DFT results

compound, space group, case, measured, method, remark, result
MgYAg₆, #12, "neutral V_Y center, 32-atom cell, from the pure elements", -, PBEsol, -, formation enthalpy 2.5 eV
GaSiO₃, #162, -, -, LDA, -, m_e* 0.40 m_0
ZrGa₂Al, #119, -, -, r2SCAN, -, electronic density of states near the Fermi level (within about 0.4 eV) 0.285 states/eV per atom
(101) Ta₄NiP surface, #124, 3.8 Å film, -, HSE06, -, computed E_gap 0.0 eV
(110) HfNb₂CN₂ surface, #107, 4.4 Å film, -, HISS, -, computed E_gap 0.0 eV
(101) RhPd₄Zn₅ surface, #123, 5.9 Å film, -, PBEsol, -, electronic density of states near the Fermi level (within about 0.2 eV) 0.407 states/eV per atom
CoCuAl₃, #160, "neutral V_Al center (next to 9 Al and 3 Cu), 35-atom cell", -, HSE06, -, electronic density of states near the Fermi level (within about 0.4 eV) 0.309 states/eV per atom; spin polarisation of the electronic states near the Fermi level -6.68 %; total spin magnetic moment of the cell 13 μB; maximum spin magnetic moment on a single atom 1.900 μB
Pb₄SnSe₂Te₃, #42, "Bi_Pb center (site 3 of 4), 1 in 12", -, r2SCAN, "doubtful: the k-mesh, or the interpolation on it, may be too coarse", lattice parameter along the a axis 6.329 angstrom; b-axis length 6.397 angstrom; avg. dopant–NN distance (6 neighbors) 3.106 angstrom
CaAu2Al, R-3m, "(11-20) surface, 6.7 Å film", -, HSE06, doubtful, electronic density of states near the Fermi level (within about 0.2 eV) 0.329 states/eV per atom
Ca₄Zn₂N₂BiSb, #6, -, -, r2SCAN, -, B_0 54 GPa
NbSn₂, #139, -, "NbSn2 (Fddd): band gap 0 eV (a metal, no gap)", vdW-DF2, -, computed E_gap 0.0 eV
(010) monoclinic double perovskite Sr₂InNbO₆ surface, -, 11.5 Å film, -, r2SCAN+D3(BJ)-ATM, -, ionisation energy 5.9 eV
Ba₃In₃Ga₂, #194, "neutral In_Ga center, 32-atom cell, from the pure elements", -, vdW-DF, doubtful: it includes the strain energy of another functional's geometry, formation enthalpy 0.2 eV
Sc₃ZrO, #221, "neutral V_Sc center, 40-atom cell, from the pure elements", -, r2SCAN, -, formation enthalpy 2.7 eV
Hf3SSe2Te3, R3, "sheet, 1 layer", -, rev-vdW-DF2, -, formation energy from the elements -1.1 eV/atom
Er₂RuAu₃Sn₂, #115, -, -, r2SCAN, -, net magnetization 0.8 μB per atom
Sr₂NH, #166, -, -, GW (G0W0@r2SCAN), -, computed minimum direct band gap 2.578 eV
Zr₅Ir₃, #193, "Hf_Zr center (8-fold site), 1 in 20", -, PBEsol, -, electronic density of states near the Fermi level (within about 0.4 eV) 0.845 states/eV per atom
Ta₅Nb₄Pd, #123, "neutral V_Ta center (next to 8 Nb and 6 Ta), 40-atom cell", -, r2SCAN, -, electronic density of states near the Fermi level (within about 0.4 eV) 1.070 states/eV per atom
Fe6CSi2, P-62m, "In substituting for Si, 1 in 6", -, r2SCAN, -, lattice parameter along the a axis 6.226 angstrom; cell parameter along the c axis 2.920 angstrom; avg. dopant–NN distance (9 neighbors) 2.560 angstrom; lattice volume change on a per-atom basis 4.131 %
Mn₂Fe₁₀CoNi, #38, -, -, SOGGA, doubtful, net magnetization 1.4 μB per atom
BaSr5N3H3, P31m, -, -, WC, doubtful: it includes the strain energy of another functional's geometry, formation energy from the elements -0.7 eV/atom
ZrNbW2N4, P-6m2, "(11-20) surface, 4.4 Å film", -, HSE06, -, work function Φ 3.8 eV
MgGeP₂, #122, "Ag_Mg center, 6.25% Ag", -, HSE06, doubtful, total spin magnetic moment of the cell 1 μB